DFT results

When beta-titanium tribromide (at 3 GPa) is calculated with r²SCAN+D3(BJ) (remark: doubtful: the k-mesh, or the interpolation on it, may be too coarse), the net magnetic moment is 0.04 μB/atom.
We ran GGA-PBEsol on tetragonal NaAg4I5 [#139] and found that its lowest optical phonon at the zone centre (negative if imaginary) is 18.57 cm⁻¹, its mean electronic relative permittivity is 7.115 and its long-wavelength refractive index (mean over directions) is 2.667.
When trigonal CaScNi2As2 [#164] is calculated with PET-OMat-S (machine-learned potential), the volume is 17.6 Å³/atom.
We ran rSCAN on tetragonal AgIr7 [#123] (-1.5% biaxial strain in the (110) plane, other dimensions held) and found that its calculated band gap is 0.00 eV.
When rhombohedral TiAlH6 [#148] (on the lattice of CrAlH6) is calculated with HSE06 hybrid DFT, the net magnetic moment is 0.12 μB/atom.
We ran PET-OMat-S (machine-learned potential) on zinc-blende ZnSe [#216] and found that its volume is 23.6 Å³/atom. In experiments on it, the volume is 22.55 Å³/atom (diffraction).
When orthorhombic Ir2AuZn3 [#65] is calculated with SCAN (remark: doubtful: it includes the strain energy of another functional's geometry), the formation energy is -0.19 eV/atom.
We ran OFR2 on HfCo2In [Fm-3m] and found that its net magnetic moment is 0.26 μB/atom.
We ran HSE06 hybrid DFT on rhombohedral Sc2OSeF2 [#166] and found that its volume is 13.2 Å³/atom.
When 1T-hafnium diselenide [#164] (+1.5% biaxial strain in the (0001) plane) is calculated with rev-vdW-DF2, the volume is 25.4 Å³/atom.
When rhombohedral WAg5 [#155] is calculated with SevenNet-0 (machine-learned potential), the shear modulus (Hill average) is 28.24 GPa, the Young's modulus (Hill average) is 77.94 GPa, the elastic constant C11 is 143.8 GPa, the elastic constant C12 is 95.89 GPa, the elastic constant C13 is 84.55 GPa and the elastic constant C33 is 157.4 GPa.
When Mg3Ga [Pm-3m] is calculated with GGA-PBEsol, the bulk modulus is 45 GPa.
We ran GGA-PBEsol on rhombohedral GaAl6P4As3 [#160] (+2% biaxial strain in the (11-20) plane) and found that its volume is 22.0 Å³/atom.
We ran PET-OMat-S (machine-learned potential) on hexagonal WCuSe2 [#186] and found that its shear modulus (Hill average) is 34.75 GPa, its Young's modulus (Hill average) is 93.13 GPa, its elastic constant C11 is 139.9 GPa, its elastic constant C12 is 52.09 GPa, its elastic constant C13 is 89.69 GPa and its elastic constant C33 is 145.2 GPa.
We ran GGA-PBEsol on CsNdO2 [R-3m] and found that its volume is 19.1 Å³/atom. Measurements on CsNdO2 (P63/mmc) find a volume of 20.03 Å³/atom (diffraction).
We ran r²SCAN+rVV10+SOC on monoclinic C3BrN [#11] (on the lattice of C3ClN) (remark: doubtful: it relaxed to a cell whose proportions differ from the given one's by over 8%) and found that its calculated band gap is 3.44 eV.
We ran PET-MAD-S 1.6+D3(BJ) (machine-learned potential) on HgGeCl6 [R-3] and found that its volume is 22.9 Å³/atom.
When tetragonal K2N3I [#127] is calculated with r2SCAN meta-GGA (remark: doubtful), the hole mass (harmonic mean over directions) is 1.098 m_e.
We ran GGA-PBEsol on orthorhombic ZrTa3B4 [#25] and found that its formation energy is -0.83 eV/atom.
We ran r²SCAN+rVV10 on Co3PtMn4 [Im-3m] and found that its density of states within about 0.2 eV of the Fermi level is 0.661 states/eV per atom, its spin polarisation near the Fermi level is 77.58 % and its largest spin moment on one atom is 3.334 μB.
When rhombohedral Mg2TiSnO6 [#146] is calculated with SG4, the hole mass (harmonic mean over directions) is 1.625 m_e.
We ran DFT-LDA on BaMgAu2Ga2 [P-3m1] and found that its density of states within about 0.2 eV of the Fermi level is 0.460 states/eV per atom.
When Cs2KIrH6 [Fm-3m] is calculated with GGA-PBEsol (remark: without LO-TO splitting), the highest zone-center phonon frequency is 1999 cm-1.
When HfAgCu [I4mm] is calculated with r2SCAN meta-GGA, the lowest optical phonon at the zone centre (negative if imaginary) is 128.3 cm⁻¹.